DFT results

According to rSCAN, hexagonal KSbSn (P6₃mc) has a calculated energy gap of 0.5 eV. Experiment gives it an optical gap of 0.54 eV (from a Tauc plot for an indirect gap, at an unstated temperature, by diffuse reflectance).
According to evGW0@r2SCAN, orthorhombic Ge₄Si₅Sn (Imm2) has a calculated energy gap of 0.6 eV.